Crystal & Space group & System & Theory & Remark & Result & lab value \\
\hline
LaMnPd & Imma, no. 74 & in the unit cell of LaMnCo & DFT (PBE) & - & calculated VBM–CBM gap 0.00 eV & - \\
AlGaPSb & Pmm2, no. 25 & +2% biaxial strain parallel to (010) & PBE0 & doubtful: the step to a band edge, which was taken from another method's bands, may not hold here & calculated VBM–CBM gap 1.35 eV & - \\
rock-salt silicon carbide & - & - & DFT (PBEsol) & - & atomic volume 8.2 Å^3/atom & SiC (R3m): volume 10.36 Å³/atom (diffraction) \\
zinc-blende ZnS & F-43m, no. 216 & shear strain of +2.4% between the [001] and [110] directions & DFT (PBEsol) & - & average nearest-neighbour interatomic distance 2.313 Å; distance from zinc to the closest atom in its first coordination shell 2.313 Å; longest center-to-vertex distance in the Zn coordination polyhedron 2.327 Å & - \\